SrAg2GeO4 (I222, #23) by HSE06 -> volume per atom 15 Å³ per atom
Mg3TeSe2 (P3m1, #156) by HSEsol -> volume per atom 28 Å³ per atom
HfBiO3F (P4/nmm, #129) by HSE06 -> volume per atom 13 Å³ per atom
FeAgRb2Cl6 (P-3m1, #164) by r²SCAN+U+rVV10 -> volume per atom 27 Å³ per atom
SrTlCs2Br5 (Cmc21, #36) by r²SCAN+rVV10 -> volume per atom 40 Å³ per atom
lithium aluminum nitride (Pn-3m, #224) by r2SCAN -> volume per atom 8 Å³ per atom; vs measured: Li3AlN2 (Ia-3): volume = 8.87 Å³/atom (diffraction)
PdNiLa2O6 (P21/c, #14) by r2SCAN -> volume per atom 12 Å³ per atom
IrSBr5 (P-1, #2) by r²SCAN+rVV10 -> volume per atom 29 Å³ per atom
AuLaBa2O6 (C2/m, #12) by r2SCAN -> volume per atom 16 Å³ per atom
SiS2 (Pa-3) by rev-vdW-DF2 -> volume per atom 16 Å³ per atom; vs measured: SiS2 (I-42d): volume = 21.34 Å³/atom (diffraction)
Sn3Tl2Te10 (I422, #97) by r2SCAN -> volume per atom 35 Å³ per atom
Os3ReLu2 (P63/mmc, #194), without spin polarization by r2SCAN -> volume per atom 17 Å³ per atom
Mg2BaN2 (I4/mmm, #139) by r²SCAN+rVV10 -> volume per atom 16 Å³ per atom
LiMnO5S (P-1, #2) by r²SCAN+U -> volume per atom 11 Å³ per atom
In2SrSe4 (I422, #97) by r2SCAN -> volume per atom 30 Å³ per atom
Ac2CoCrO6 (R-3) by r²SCAN+U -> volume per atom 12 Å³ per atom
AlCaSi (Pnma, #62) by r2SCAN -> volume per atom 22 Å³ per atom
Zr2Ge2N5 (P-3m1) by r2SCAN -> volume per atom 12 Å³ per atom
KNb6Se8 (P-3) by r2SCAN -> volume per atom 21 Å³ per atom
Re4LaAs12 (Im-3, #204) by r2SCAN -> volume per atom 19 Å³ per atom
InZrRh2 (Fm-3m, #225) by r2SCAN -> volume per atom 17 Å³ per atom
K3Mn2P2F (Imm2) by r2SCAN -> volume per atom 23 Å³ per atom
ScLi2NaBr6 (C2, #5) by r²SCAN+rVV10 -> volume per atom 26 Å³ per atom
BiKTe2 (R-3m, #166) by PBE -> volume per atom 38 Å³ per atom
EuPdGa (Pnma) by r2SCAN -> volume per atom 21 Å³ per atom
IOF3 (P212121) by HSE06+D3 -> volume per atom 16 Å³ per atom
Th2CsTe6 (Amm2, #38) by HSE06 -> volume per atom 39 Å³ per atom
OsNi2Re2W (Pmma, #51) by r2SCAN -> volume per atom 13 Å³ per atom
PbSiAs2 (I-42d, #122) by r²SCAN+rVV10 -> volume per atom 25 Å³ per atom
SnBaS3 (C2221, #20) by r²SCAN+rVV10 -> volume per atom 29 Å³ per atom
Al4Ga6Au2Pt3 (Immm, #71) by r2SCAN -> volume per atom 18 Å³ per atom
AlYGe (Cmcm, #63) by PBE -> volume per atom 21 Å³ per atom; vs measured: volume = 20.31 Å³/atom (diffraction)